First-principles data

DFT-LDA run on CuAlTe2 [I-42d], -1.6% uniaxial strain along [100] finished: calculated minimum vertical band gap = 1.245 eV; vs measured: unstrained CuAlTe2 (I-42d): band gap 2.06 eV
GGA-PBEsol run on SnCl2F [#139] finished: calculated minimum vertical band gap = 1.886 eV
DSH run on C22H12N2O2S [P-1], at 3 GPa finished: calculated minimum vertical band gap = 1.949 eV
HSE06 hybrid DFT run on K4CdAs2 [#166] finished: calculated minimum vertical band gap = 1.292 eV, hole conductivity effective mass (directional harmonic mean) = 1.776 m0, G_Hill = 7.82 GPa, polycrystalline Young's modulus (Hill) = 20.09 GPa, single-crystal elastic constant C11 = 28.18 GPa, single-crystal elastic constant C12 = 8.94 GPa
r2SCANh run on C14H10 [#4], at 4 GPa finished: calculated minimum vertical band gap = 3.192 eV
LDA (VWN) run on skippenite (Bi2Se2Te) finished: calculated minimum vertical band gap = 0.686 eV; vs measured: Bi2Se2Te (alloy, R-3m): band gap 0.25 eV (ARPES at 10-80 K)
LAK run on Ga3BPAs2Sb [#1] finished: calculated minimum vertical band gap = 1.045 eV
HSE06 hybrid DFT run on Y6WS12 [#148] finished: calculated minimum vertical band gap = 1.459 eV, hole conductivity effective mass (directional harmonic mean) = 0.614 m0
r2SCAN meta-GGA run on C12H4N2S2 [P-1] finished: calculated minimum vertical band gap = 0.509 eV
DFT-LDA run on CsCl-type SrS finished: calculated minimum vertical band gap = 1.669 eV; vs measured: SrS (NaCl structure, Fm-3m): smallest direct gap 4.83 eV (2 K, at X)
GW (G0W0 from PBEsol) run on Ba2Al2O5 [#71] finished: calculated minimum vertical band gap = 4.306 eV
HSE06+D3 run on C10H8N6 [#4], at 0.5 GPa finished: calculated minimum vertical band gap = 4.954 eV